Simulation summary

Crystal  Method  V/N [A^3/atom]  experiment
AlB2-type thorium disilicide  GGA-PBE  20  volume 19.35 Å³/atom (diffraction)
orthorhombic chromium monoboride  optB86b-vdW  8  volume 8.50 Å³/atom (diffraction)